Formula, Symmetry, System, Theory, Remark, Result, expt.
YGa2, P6/mmm, -, DFT (r2SCAN), -, density of states within about 0.2 eV of the Fermi level 0.357 states/eV per atom; mean Fermi velocity 6.938 10⁵ m/s; shear modulus (Hill average) 63.54 GPa; Young's modulus (Hill average) 151.5 GPa; elastic constant C11 200.9 GPa; elastic constant C12 56.47 GPa, -
monoclinic SnSTe, P21/m, "ε_biax = +3% in the (010) plane, all other strains zero", PBE+D3(BJ), -, "density of states within about 0.2 eV of the Fermi level 0.236 states/eV per atom; energy relative to the unstrained cell 9.783 meV/atom; mean in-plane stress, positive in tension 1.861 GPa", -
La2RuAlO6, P4/mmm, at 3 GPa, rev-vdW-DF2, -, density of states within about 0.2 eV of the Fermi level 0.347 states/eV per atom; spin polarisation near the Fermi level -7.24 %; largest spin moment on one atom 0.210 μB, -
tetragonal WNi, P4/mmm, applied [100]–[001] shear of +3.6%, AM05, -, density of states within about 0.2 eV of the Fermi level 0.906 states/eV per atom; energy relative to the unstrained cell 9.364 meV/atom; shear stress 6.429 GPa, -
D022 VAl3, I4/mmm, -, PW91, doubtful, density of states within about 0.2 eV of the Fermi level 0.206 states/eV per atom, -
monoclinic PtTiSi2, P21/m, "biaxial ε_∥ = +1.5%, (001) plane", DFT (r2SCAN), -, density of states within about 0.2 eV of the Fermi level 0.304 states/eV per atom, -
monoclinic GeSi6C, Pm, -, PW91, -, density of states within about 0.2 eV of the Fermi level 0.087 states/eV per atom, -
tetragonal VCaBaO4, I4mm, "biaxial ε_∥ = +3%, (100) plane", DFT (PBEsol), "doubtful: the k-mesh, or the interpolation on it, may be too coarse", density of states within about 0.2 eV of the Fermi level 0.406 states/eV per atom, -
trigonal Cu2SrAs2, P-3m1, "biaxial ε_∥ = +2.4%, (0001) plane", optB88-vdW, -, density of states within about 0.2 eV of the Fermi level 0.725 states/eV per atom, -
monoclinic PtHfTe4, P2/m, under 4 GPa, rVV10, -, density of states within about 0.2 eV of the Fermi level 0.389 states/eV per atom, -
Ni2MnGa, Fm-3m, -, RPBE, -, density of states within about 0.2 eV of the Fermi level 0.690 states/eV per atom; mean Fermi velocity 4.296 10⁵ m/s; spin polarisation near the Fermi level -34.44 %; largest spin moment on one atom 3.350 μB, "ordered moment 3.86 μB (L2_1, for Mn)"
PtCoNi2Si4, Pm, -, revPBE, -, density of states within about 0.2 eV of the Fermi level 0.317 states/eV per atom, -
perovskite CoSrO3, -, "ε_biax = -2.4% in the (001) plane, all other strains zero", DFT (PBE), -, "density of states within about 0.2 eV of the Fermi level 0.656 states/eV per atom; spin polarisation near the Fermi level -75.54 %; largest spin moment on one atom 1.798 μB; energy relative to the unstrained cell 14.28 meV/atom; mean in-plane stress, positive in tension -9.164 GPa", "CoSrO3 (cubic perovskite, Pm-3m): ordered moment 2.5 μB (single crystal, for Co, high-pressure synthesis)"
ZrMoSe8, P422, -, DFT-LDA, -, density of states within about 0.2 eV of the Fermi level 0.305 states/eV per atom, -
AlZr2C MAX phase, P63/mmc, -, DFT-LDA, -, density of states within about 0.2 eV of the Fermi level 0.339 states/eV per atom, -
orthorhombic VNbN2, Pmma, "biaxial ε_∥ = +1.5%, (010) plane", DFT (PBEsol), -, density of states within about 0.2 eV of the Fermi level 0.326 states/eV per atom, -
fcc Nb, -, -, DFT (PBE), -, density of states within about 0.2 eV of the Fermi level 1.527 states/eV per atom; mean Fermi velocity 4.877 10⁵ m/s, -
Pt2TaSi, Pmc21, -0.75% uniaxial strain along [001], DFT (r2SCAN), -, density of states within about 0.2 eV of the Fermi level 0.438 states/eV per atom, -
tetragonal CuFe, I41/amd, -, DFT (PBE), -, density of states within about 0.2 eV of the Fermi level 0.842 states/eV per atom; mean Fermi velocity 3.241 10⁵ m/s; spin polarisation near the Fermi level -53.69 %; largest spin moment on one atom 2.411 μB; Drude plasma energy (mean over directions) 5.666 eV; Drude plasma energy (in the basal plane) 5.458 eV, "Fe0.5Cu0.5 (alloy, Fm-3m): ordered moment 2.35 μB (for Fe, low-temperature saturation magnetization)"
antifluorite Ir2P, -, -, DFT-LDA, -, density of states within about 0.2 eV of the Fermi level 0.309 states/eV per atom; mean Fermi velocity 9.684 10⁵ m/s; shear modulus (Hill average) 109.5 GPa; Young's modulus (Hill average) 295.5 GPa; elastic constant C11 666.0 GPa; elastic constant C12 156.8 GPa, -
rhombohedral AgZrTeSe, R3m, under 8 GPa, DFT (PBEsol), -, density of states within about 0.2 eV of the Fermi level 0.570 states/eV per atom; mean Fermi velocity 4.455 10⁵ m/s, -
orthorhombic Ba2Si3, Imm2, -, DFT (r2SCAN), -, density of states within about 0.2 eV of the Fermi level 0.505 states/eV per atom, -
hexagonal InTaS2, P63/mmc, -, WC, -, density of states within about 0.2 eV of the Fermi level 0.375 states/eV per atom, -
LaNi2Sn2, I4/mmm, at 2 GPa, MS2, -, density of states within about 0.2 eV of the Fermi level 0.760 states/eV per atom, -